Computed values

DFT (PBEsol) predicts that Ti₄V₂Co₅Ir (No. 8) has a mean density of states in a window of roughly ±0.4 eV centred on EF of 1.052 states/eV per atom, a spin polarization near the Fermi level of 31.32 %, a highest spin magnetic moment among all atomic sites of 1.142 μB and a mixing enthalpy with respect to Immm Ti₆Co₅Ir and Immm V₆Co₅Ir of 10.43 meV/atom.

HISS+SOC gives the (11-20) surface of LaYCu2O4 (P-3m1) (9.2 Å film) a calculated smallest direct gap of 3.842 eV.

hybrid DFT (HSE06) predicts that the (100) surface of NbNiAs (Pnma) (12.5 Å film) has a vacuum work function of 5.05 eV.

DFT (PBEsol) predicts that the ScRu₂Bi(110) surface (No. 225) (9.1 Å film) has a surface energy γ of 1.68 J/m^2.

hybrid DFT (HSE06) predicts that the (010) surface of YPdGa2 (Cmcm) (15.0 Å film) has a mean density of states in a window of roughly ±0.2 eV centred on EF of 0.353 states/eV per atom.

DFT (r2SCAN) predicts that neutral Liᵢ in MgZn₇S₄Se₄ (No. 156) (48-atom cell, from the pure elements) has an E_f of 1.01 eV.

DFT (PBEsol) gives the SrCoSi(100) surface (No. 129) (7.7 Å film) a vacuum work function of 3.07 eV.

SevenNet-l3i5 (machine-learned potential) gives the RuB(101̄0) surface (No. 194) (9.8 Å film) a surface energy γ of 2.21 J/m^2.

HSE12s predicts that a (101̄0)-oriented film of Ti₄Nb₃Pt₂ (about 8 Å thick (on the ordered crystal's own axes), with Ni for the outermost Pt) (remark: doubtful) has a vacuum work function of 3.75 eV.

DFT (r2SCAN) predicts that the BaSi(010) surface (No. 62) (10.2 Å film) has a mean density of states in a window of roughly ±0.2 eV centred on EF of 0.801 states/eV per atom.

DFT (PBEsol) predicts that the Ti₃MoPt(110) surface (No. 63) (8.5 Å film) has a vacuum work function of 4.00 eV.

hybrid DFT (HSE06) gives ScCu2Ag3 (Imm2) a calculated electronic band gap of 0.00 eV.

hybrid DFT (HSE06) gives Sr₂PdZn₃Ga₄ (No. 21) a mean density of states in a window of roughly ±0.4 eV centred on EF of 0.344 states/eV per atom.

MACE-MPA-0 (machine-learned potential) predicts that V7Si (I4/mmm) has a ΔHf of -0.19 eV atom⁻¹.

DFT (r2SCAN) gives neutral V_Sr (next to 4 Au and 8 Ge) in Sr₂AuGe₃ (No. 69) (24-atom cell) a mean density of states in a window of roughly ±0.4 eV centred on EF of 0.300 states/eV per atom.

DFT (r2SCAN) predicts that the (010) surface of BaSi2 (C2/m) (6.3 Å film) has an EA of 2.47 eV. Experimentally, BaSi2 (Pnma) has an electron affinity of 3.2 eV (film).